rVV10 run on PbZrO3 (space group Pm-3m), at a pressure of 5 GPa finished: cell volume per atom = 14 Å³/atom [lab value: PbZrO3 (Pbam) at ambient pressure: volume = 14.25 Å³/atom (300 K, diffraction)]
PBEsol run on Pb3SeTe2 (space group P-3m1) finished: cell volume per atom = 31 Å³/atom
HSEsol run on FeAsS (space group P21/c), -4.5% biaxial strain in the (100) plane, other dimensions held (remark: doubtful) finished: calculated min. direct gap = 1.739 eV [lab value: unstrained FeAsS (P21/c): band gap = 0.78 eV]
LAK run on Ni5Cu3In4 (space group P3m1) (remark: doubtful: it includes the strain energy of another functional's geometry) finished: ΔHf = 0.1 eV per atom
r2SCAN run on Ni3Pb2S2 (space group R-3m), +1% isotropic strain within the (0001) plane finished: out-of-plane strain ε⊥ for the (0001) orientation = -0.844 %
WC run on Ru6GeSn (space group R-3m) finished: DOS within ~0.2 eV of EF = 1.067 states/eV per atom, spin polarization ratio near the Fermi energy = 1.04 %, max. atomic spin moment ms = 0.750 Bohr magnetons
PET-OMAD-S (machine-learned potential) run on rock-salt LiF finished: cell volume per atom = 8 Å³/atom [lab value: volume = 8.17 Å³/atom (diffraction)]
PBE run on wurtzite GaAs finished: B0 = 61 GPa [lab value: GaAs (F-43m): bulk modulus = 75.5 GPa (300 K, adiabatic)]
MACE-MPA-0+D3(BJ) (machine-learned potential) run on AlSb (space group F-43m), using the GaSb cell parameters finished: speed of sound (longitudinal, polycrystalline) = 4.784 km s⁻¹, S-wave velocity of the polycrystalline material = 2.434 km s⁻¹, elastic-constant Debye temperature TD = 265.2 K [lab value: unstrained AlSb (F-43m): longitudinal speed of sound = 4.85 km/s (298 K), transverse speed of sound = 2.84 km/s; unstrained AlSb (zincblende, F-43m): Debye temperature = 292 K (300 K)]
PW91 run on CoCuGe2 (space group Pmn21), -1% isotropic strain within the (100) plane finished: DOS within ~0.2 eV of EF = 0.384 states/eV per atom
HSE06@PBE run on PbSiC2 (space group P3m1), using the SnSiC2 cell parameters finished: calculated min. direct gap = 1.393 eV
PBEsol run on Sr2Pd5Cd5 (space group P-6m2) finished: elastic stiffness coefficient c33 = 169.2 GPa, elastic stiffness coefficient c44 = 36.81 GPa
PBE run on CuSn3O4 (space group P4mm), at a pressure of 3 GPa finished: unit-cell parameter a = 5.398 Å, cell length c = 4.554 Å, mass per unit volume = 6.053 g/cc, mean distance to the closest neighbouring atom = 2.062 Å, mean Cu-site bond distance (CN = 4) = 1.959 Å
SCAN run on SrPbZrTiO6 (space group Pmm2) (remark: doubtful) finished: me* = 0.88 m_e
PBEsol run on Sc6BN7 (space group C2/m) finished: ΔHf = -1.5 eV per atom
PBEsol run on PbTeO3 (space group P21/m), +2% uniaxial deformation along [010] finished: cell volume per atom = 17 Å³/atom [lab value: unstrained PbTeO3 (C2/c): volume = 17.79 Å³/atom (diffraction)]
PBE run on NiAs-type PtSb, (11-20) in-plane biaxial strain of +2%, no out-of-plane cell relaxation (remark: doubtful) finished: strain energy = 14.23 meV per atom
PW91 run on Fe5Co3Pt2 (space group P4/mmm) finished: magnetization M = 2.0 Bohr magnetons per atom
PBE run on TiNbRu2 (space group P4/mmm) finished: DOS within ~0.2 eV of EF = 0.803 states/eV per atom, average vF = 3.369 10⁵ m/s, GH = 83.31 GPa, polycrystalline Young's modulus (Hill) = 222.5 GPa, elastic stiffness coefficient c11 = 351.3 GPa, elastic stiffness coefficient c12 = 143.7 GPa
optB88-vdW run on W2Mo2SSe7 (space group P3m1), -1.6% isotropic strain within the (0001) plane finished: me* = 0.59 m_e
PET-OMAD-S (machine-learned potential) run on NbC (space group P-6m2) finished: GH = 111.3 GPa, polycrystalline Young's modulus (Hill) = 292.3 GPa, elastic stiffness coefficient c11 = 423.4 GPa, elastic stiffness coefficient c12 = 150.0 GPa, elastic stiffness coefficient c13 = 156.4 GPa, elastic stiffness coefficient c33 = 602.8 GPa [lab value: NbC (B1, Fm-3m): shear modulus = 188 GPa (300 K); NbC (Fm-3m): Young's modulus = 580 GPa]
PBEsol run on Pb2SSe (space group P4/nmm), -0.75% isotropic strain within the (001) plane finished: cell volume per atom = 27 Å³/atom
vdW-DF run on L10 NiPt (space group P4/mmm) finished: DOS within ~0.2 eV of EF = 1.537 states/eV per atom, average vF = 3.147 10⁵ m/s, spin polarization ratio near the Fermi energy = -61.67 %, max. atomic spin moment ms = 0.736 Bohr magnetons [lab value: Ni0.5Pt0.5 (alloy, Fm-3m): ordered moment = 0.28 μB (for Ni, magnetic diffuse neutron scattering)]
PBE run on NiPd (space group P-3m1), -1.5% [11-20] uniaxial strain, lateral dimensions fixed finished: magnetization M = 0.5 Bohr magnetons per atom
GW (G₀W₀@PBE) run on tetragonal PbO, -1.5% isotropic strain within the (001) plane finished: calculated band-gap energy = 1.7 eV [lab value: unstrained PbO (tetragonal alpha-PbO, P4/nmm): band gap = 1.9 eV (optical measurement)]
r2SCAN run on Cs4Si3Se3 (space group Fmm2) finished: ΔHf = -0.6 eV per atom
AM05 run on VOCl, sheet finished: DOS within ~0.2 eV of EF = 0.868 states/eV per atom, spin polarization ratio near the Fermi energy = 99.98 %, max. atomic spin moment ms = 1.894 Bohr magnetons
LDA run on sapphire (Al2O3) finished: lowest zone-center optical phonon frequency (negative if imaginary) = 308.2 cm^-1
PET-OMAD-S (machine-learned potential) run on anatase-type ZrO2 (space group I41/amd) finished: cell volume per atom = 14 Å³/atom [lab value: ZrO2 (P21/c): volume = 11.74 Å³/atom (diffraction)]
r2SCAN run on HfTi2Cr2N5 (space group R3m) (remark: doubtful: it includes the strain energy of another functional's geometry) finished: ΔHf = -1.5 eV per atom
PBE run on SnBiSbS4 (space group I-4m2) finished: cell volume per atom = 26 Å³/atom
revTPSS run on hexagonal FeSe (space group P63/mmc), +0.75% isotropic strain within the (0001) plane finished: calculated band-gap energy = 0.0 eV